First-principles data

## TiMoB2 (space group Amm2, orthorhombic)
r2SCAN results
magnetic moment: 0.00 μB per atom

## V7Zn (space group R-3m)
r2SCAN results
remark: the magnetic order is undecided
magnetic moment: 0.06 μB per atom

## Sr2NiSi (space group R3m, rhombohedral)
PBEsol results
magnetic moment: 0.00 μB per atom

## AlSe (space group R3m)
r2SCAN results
magnetic moment: 0.00 μB per atom

## orthorhombic Ag2CrO4
HSE06 results
magnetic moment: 0.00 μB per atom

## YOs2Si2 (space group I4/mmm, tetragonal)
r2SCAN results
magnetic moment: 0.00 μB per atom

## MgSnO3 (space group R3c, rhombohedral)
r2SCAN results
magnetic moment: 0.00 μB per atom

## NaLu2F7 (space group Cmm2, orthorhombic)
r2SCAN results
magnetic moment: 0.00 μB per atom

## Zr2MoIn (space group P4/mmm, tetragonal)
r2SCAN results
magnetic moment: 0.00 μB per atom

## Li2MgF4 (space group Pbam)
r2SCAN+rVV10 results
magnetic moment: 0.00 μB per atom

## β-Zn2V2O7 (space group C2/m)
r2SCAN results
magnetic moment: 0.00 μB per atom

## NbMn2Ni9 (space group P4/mmm, tetragonal)
r2SCAN results
remark: the magnetic order is undecided
magnetic moment: 0.94 μB per atom

## SmMnAlO5 (space group Pbam, orthorhombic)
r2SCAN+U results
remark: 4f moments left out
magnetic moment: 0.00 μB per atom

## Zn3BeTe4 (space group I-42m)
r2SCAN+rVV10 results
magnetic moment: 0.00 μB per atom

## Ag2HgSnTeSe3 (space group Cm)
optB86b-vdW results
magnetic moment: 0.00 μB per atom

## Y2MgGe2 (space group P4/mbm, tetragonal)
r2SCAN results
magnetic moment: 0.00 μB per atom

## Co5O8 (space group F-43m, cubic)
r2SCAN results
magnetic moment: 0.38 μB per atom

## CdZn3S4 (space group P-43m, cubic)
HSE06 results
magnetic moment: 0.00 μB per atom

## double perovskite La2MgPtO6
HSE06 results
magnetic moment: 0.00 μB per atom

## SrRh5As2 (space group Immm, orthorhombic)
r2SCAN results
magnetic moment: 0.00 μB per atom

## SrCa2Ti2O7 (space group Cmc21, orthorhombic)
HSE06 results
magnetic moment: 0.00 μB per atom

## Hf8Ni4N (space group Imma, orthorhombic)
r2SCAN results
magnetic moment: 0.00 μB per atom

## Sb3TeS2 (space group P-3m1, trigonal)
r2SCAN+D4 results
magnetic moment: 0.00 μB per atom

## AgMg2AlS4 (space group Pmn21)
r2SCAN+rVV10 results
magnetic moment: 0.00 μB per atom

## CuIn2AsTe2 (space group Cc, monoclinic)
HSE06 results
magnetic moment: 0.00 μB per atom

## BeSO4 (space group I-4, tetragonal)
r2SCAN results
magnetic moment: 0.00 μB per atom

## Sr2O(CN2) (space group R-3m)
rev-vdW-DF2 results
magnetic moment: 0.00 μB per atom

## TiMoN2 (space group P-6m2, hexagonal)
r2SCAN results
remark: the magnetic order is undecided
magnetic moment: 0.08 μB per atom

## Ba7Bi3O2 (space group I4/mmm, tetragonal)
r2SCAN+rVV10 results
magnetic moment: 0.00 μB per atom

## Sr2PdAl2 (space group C2/c, monoclinic)
r2SCAN results
magnetic moment: 0.00 μB per atom

## Nd5Co21B4 (space group P6/mmm, hexagonal)
r2SCAN results
remark: 4f moments left out; the magnetic order is undecided
magnetic moment: 0.85 μB per atom
measured: saturation moment per atom = 1.037 μB (saturation magnetization)

## Mg2WPt9 (space group P4/mmm)
r2SCAN results
magnetic moment: 0.00 μB per atom